{"formula": "MgPbSnTe3", "sg": "P3m1", "case": "[0001] axis strained uniaxially by -3%", "xc": "PET-OMat-S (machine-learned potential)", "volume per atom [Å^3/atom]": 31.4}
{"formula": "P2S7", "sg": "P-1", "xc": "PET-OMAD-S+D3(BJ) (machine-learned potential)", "volume per atom [Å^3/atom]": 20.3}
{"formula": "TeSe2", "sg": "C2", "xc": "DFT (LDA)", "remark": "doubtful: it relaxed to a cell whose proportions differ from the given one's by over 8%", "volume per atom [Å^3/atom]": 25.3}
{"formula": "Nb2MnIr2NiAl2", "sg": "P-4m2", "xc": "DFT-PBEsol", "volume per atom [Å^3/atom]": 14.0}
{"formula": "infinite-layer YNiO2", "xc": "MACE-MPA-0 (machine-learned potential)", "volume per atom [Å^3/atom]": 12.0}
{"formula": "Mg2NiCu", "sg": "Fm-3m", "xc": "DFT-r2SCAN", "volume per atom [Å^3/atom]": 14.4}
{"formula": "TiCo6Si5", "sg": "Cmmm", "xc": "DFT-PBEsol", "volume per atom [Å^3/atom]": 10.7}
{"formula": "KMnCl3", "sg": "Pm-3m", "case": "at 4 GPa", "xc": "DFT-r2SCAN", "volume per atom [Å^3/atom]": 22.8}
{"formula": "Mg2Zn3S2Se3", "sg": "Imm2", "xc": "DFT-HSE06", "volume per atom [Å^3/atom]": 23.0}
{"formula": "BaCaGeS4", "sg": "P21/m", "case": "-1% uniaxial strain along [100]", "xc": "DFT-r2SCAN", "volume per atom [Å^3/atom]": 25.5}
{"formula": "InGa3P2Sb2", "sg": "Cmm2", "xc": "DFT-PBEsol", "volume per atom [Å^3/atom]": 25.5}
{"formula": "Ti5Pt", "sg": "Cmmm", "case": "[010] axis strained uniaxially by +1%", "xc": "DFT-r2SCAN", "volume per atom [Å^3/atom]": 16.5}
{"formula": "Au3In", "sg": "I4/mmm", "xc": "BEEF-vdW", "volume per atom [Å^3/atom]": 19.7, "measured": "Au3In (Pmmn): volume = 17.98 Å³/atom (diffraction)"}
{"formula": "CdSnCu2O4", "sg": "Pmm2", "xc": "DFT-PBEsol", "remark": "doubtful", "volume per atom [Å^3/atom]": 14.6}
{"formula": "C10H8BI2N2", "sg": "P-1", "xc": "rVV10", "volume per atom [Å^3/atom]": 12.7}
{"formula": "Cd5SSeTe3", "sg": "Cm", "case": "(001) in-plane biaxial strain of +1.5%", "xc": "Stillinger-Weber (force field)", "volume per atom [Å^3/atom]": 31.2}
{"formula": "In4Ga3N2As5", "sg": "R3m", "xc": "PET-OMat-S (machine-learned potential)", "volume per atom [Å^3/atom]": 23.2}
{"formula": "C6H7BrO3", "sg": "P1", "xc": "HSE06+D3", "volume per atom [Å^3/atom]": 10.1}
{"formula": "InGaAs2", "sg": "P3m1", "xc": "revPBE0", "volume per atom [Å^3/atom]": 25.9}
{"formula": "Mo2O2ICl7", "sg": "P1", "xc": "r²SCAN+rVV10", "volume per atom [Å^3/atom]": 24.1}
{"formula": "Pd4In3", "sg": "R-3", "xc": "DFT-PBEsol", "volume per atom [Å^3/atom]": 16.8}
{"formula": "WCu3", "sg": "Fm-3m", "case": "(001) in-plane biaxial strain of -2.4%", "xc": "PET-OMat-S (machine-learned potential)", "volume per atom [Å^3/atom]": 12.8}
{"formula": "TaCo2", "sg": "Cmcm", "xc": "DFT-r2SCAN", "volume per atom [Å^3/atom]": 12.5, "measured": "TaCo2 (Fd-3m): volume = 12.59 Å³/atom (diffraction)"}
{"formula": "RuCoNi2Al6", "sg": "P3m1", "xc": "HSE12", "volume per atom [Å^3/atom]": 13.8}